DFT results

BaPbHfSnO₆ (P4/mmm), 2/2 superlattice | vdW-DF-cx (remark: doubtful: it includes the strain energy of another functional's geometry) | formation energy -2.56 eV/atom
PdAuSn₄Bi₄ (C2), 1/1 superlattice | PW91 | density of electronic states g(E) within roughly 0.4 eV on either side of the Fermi level 0.484 states/eV per atom
WMoSe₂Te₂ (P3m1) | GW (G₀W₀@PBE) (remark: doubtful) | computed energy gap 1.10 eV
Eu₂SeTe (P4/mmm) | PBE | density of electronic states g(E) within roughly 0.4 eV on either side of the Fermi level 0.173 states/eV per atom | spin polarization around the Fermi energy 83.51 % | maximum local spin moment 7.029 μB
WS2, sheet | MACE-MPA-0+D3(BJ) (machine-learned potential) | formation energy -0.86 eV/atom
BaNiPdAs₂ (P2/m), 2/2 superlattice | PBEsol | formation energy -0.71 eV/atom
VTe₂ (vanadium ditelluride), ultrathin sheet | LDA (VWN) | density of electronic states g(E) within roughly 0.2 eV on either side of the Fermi level 0.850 states/eV per atom | spin polarization around the Fermi energy -14.54 % | maximum local spin moment 0.278 μB
SiGeTeS₃ (P1), 1/1 superlattice | HSE06 | computed energy gap 2.17 eV
CeCuSn (P6₃/mmc) | PBEsol | maximum local spin moment 0.747 μB
NaLiTi₄O₆ (P3̄m1), 2/2 superlattice | SevenNet-l3i5 (machine-learned potential) | formation energy -2.50 eV/atom
ZrTiSe₄ (P3̄m1), 1/1 superlattice | PBE+D3(BJ) | volume per atom 22.3 Å^3/atom [measured: ZrTiSe4 (P2/m): volume 23.13 Å³/atom (diffraction)]
Bi₂ScAlO₆ (R3m), 1/1 superlattice | r²SCAN | electron effective mass m* 0.40 m_e